* V₂ZnSe₄ (#227): MACE-MPA-0 (machine-learned potential) lowest optical phonon at the zone centre (negative if imaginary) -54.14 cm⁻¹
* Cd₄Be₂SeTe₅ (#25): PBEsol bulk modulus 49 GPa
* Al₂GaScN₄ (#6): PBE calculated smallest direct gap 3.401 eV
* SiC (#186), ε_biax = -0.5% in the (0001) plane: PBE calculated smallest direct gap 3.068 eV; vs measured: unstrained SiC (cubic, F-43m): smallest direct gap 6.0 eV (300 K)
* W₂Hf₄BN (#164): MACE-MPA-0 (machine-learned potential) elastic constant C11 165.0 GPa, elastic constant C12 184.8 GPa, elastic constant C13 127.2 GPa, elastic constant C33 258.2 GPa, elastic constant C44 33.59 GPa
* PbO, two-dimensional (2D) nanosheet, uniaxially strained by +2% along a shortest lattice vector, transverse dimensions unchanged: PBEsol electron affinity 2.22 eV
* Fe3Sn (Pm-3m), on the lattice of Fe3Ga: PBEsol (remark: doubtful) elastic constant C12 263.8 GPa
* beta-VLiAsO₅, uniaxially strained by +1.5% along [100]: SevenNet-0 (machine-learned potential) volume 12.0 Å³/atom; vs measured: unstrained VLiAsO5 (Pnma): volume 11.39 Å³/atom (diffraction)
* Sb₂SeTe₂, two-dimensional (2D) nanosheet, isotropic in-plane strain of +3%: PBEsol lowest optical phonon at the zone centre (negative if imaginary) 48.11 cm⁻¹
* chalcopyrite GaAgS₂: PBE0@PBE calculated band gap 2.88 eV; vs measured: band gap 2.62 eV (298 K)
* NbZrSi₂ (#47), at 2.5 GPa: LDA (VWN) calculated band gap 0.00 eV
* Ge9C (R3m): PBE elastic Debye temperature 355.7 K